First-principles data

Y7LuAsP3Te4 (space group C2), middle pair; r²SCAN+SOC (remark: doubtful: it includes the strain energy of another functional's geometry); interaction energy of the pair (negative for attraction) -0.010 eV
InGa4As2Sb3 (space group Cm); DFT-HSE06; theoretical widest gap near the Fermi level 0.415 eV; theoretical gap between filled and empty levels 0.415 eV
HfTiSe2Te2 (space group P-3m1), neutral Se-on-Te antisite, 54-atom cell; DFT-r2SCAN; density of states within about 0.4 eV of the Fermi level 0.437 states/eV per atom
BaPdNiGa intermetallic (space group R3m), (11-20) slab, 8.6 Å film; DFT-HSE06 (remark: doubtful: it includes the strain energy of another functional's geometry); surface energy 0.85 J/m2
HfMoAs (hafnium molybdenum arsenide) (space group P-62m); DFT-r2SCAN; lattice constant a 7.088 Å; lattice constant c 3.475 Å; density 11.51 g/cm³; mean distance to the nearest neighbour 2.637 Å; shortest distance between two atoms 2.513 Å
SnTeS4, neutral tellurium antisite on the sulfur site (next to 1 Sn and 2 Te) in a sheet, 36-atom cell; HISS+SOC (remark: doubtful); electron affinity 5.04 eV
LiAuHg4In2S8 (space group Pm); DFT-PBEsol; transverse speed of sound in a polycrystal 1.503 km/s; elastic Debye temperature 174.0 K
(110) Ca2Sn2AsP surface (space group P4mm), 5.9 Å film; WC (remark: doubtful: it includes the strain energy of another functional's geometry); surface energy 0.52 J/m2
Mg2Pb5S4Se3 (space group R3m), neutral sulfur vacancy defect (site 3 of 4), 42-atom cell, from the pure elements; PET-OMAD-S (machine-learned potential); formation energy 2.01 eV
CsMnTe2 (cesium manganese telluride) (space group P-1), magnesium at the manganese position, 1 in 8; DFT-r2SCAN; lattice constant a 3.963 Å; lattice constant b 7.345 Å; lattice constant c 10.72 Å; mean distance from the doped site to its 5 nearest neighbours 2.883 Å; change in volume per atom 0.495 %
La2Pd4GaAl3 intermetallic (space group C222), hafnium at the lanthanum position, 1 in 6; DFT-r2SCAN; lattice constant a 6.056 Å; lattice constant b 6.294 Å; lattice constant c 10.07 Å; mean distance from the doped site to its 18 nearest neighbours 3.322 Å; change in volume per atom -2.492 %
RhPt8Al2 intermetallic (space group C2/m); HSE12s; theoretical band gap 0.00 eV
(110) Pd4SiP surface (space group I4_1/amd), 4.0 Å film; optB88-vdW; density of states within about 0.2 eV of the Fermi level 0.526 states/eV per atom
Ta6TiC7 (tantalum titanium carbide) (space group R-3m); DFT-HSE06; density of states within about 0.4 eV of the Fermi level 0.256 states/eV per atom
Hf3TiSe8 (space group P1); DFT-HSE06; theoretical band gap 1.11 eV
MgAu2AgAl2 intermetallic (space group P-3m1), (10-10) slab, 15.5 Å film; PET-OMat-S (machine-learned potential); surface energy 1.02 J/m2
Ba4Sr2Ca3 (space group C2/m); PET-OMat-S (machine-learned potential); volume 54.3 Å³/atom
Hf3ZrS2Se6 (space group P3m1), bromine at the sulfur position (site 1 of 2), 1 in 8; r²SCAN+rVV10 (remark: doubtful: the moment doesn't fit the electron count, so bands are partly filled on this k-mesh); net spin moment of the cell 0.523 μB; largest spin moment on one atom 0.087 μB
AgAlS2 (silver aluminum sulfide) (space group P3m1), carbon at the sulfur position (4-fold site), 1 in 18; DFT-HSE06; theoretical widest gap near the Fermi level 1.146 eV; theoretical gap between filled and empty levels 0.000 eV; net spin moment of the cell 2 μB; largest spin moment on one atom 0.520 μB [measured: undoped AgAlS2 (I-42d): band gap = 3.13 eV (single crystal, room-temperature gap)]
TiAu8 intermetallic (space group I4/mmm); DFT (LDA); density of states within about 0.4 eV of the Fermi level 0.688 states/eV per atom
Ag2GeS2Te (space group Imm2), Cd substituting for Ag, 25% Cd; DFT-r2SCAN; lattice constant a 4.483 Å; lattice constant b 11.95 Å; lattice constant c 5.783 Å; mean distance from the doped site to its 4 nearest neighbours 2.645 Å; change in volume per atom 2.127 %
YMnNi4 intermetallic (space group F-43m), calcium at the yttrium position, 1 in 4; SOGGA; density of states within about 0.4 eV of the Fermi level 0.850 states/eV per atom; spin polarisation near the Fermi level -33.75 %; net spin moment of the cell 22.27 μB; largest spin moment on one atom 3.813 μB
TaPdNiTe3 (space group P21/m); r²SCAN+D3(BJ); density of states within about 0.4 eV of the Fermi level 0.443 states/eV per atom
ordered GaP0.4As0.6 (space group Imm2); PET-OMAD-S+D3(BJ) (machine-learned potential); bulk modulus 75 GPa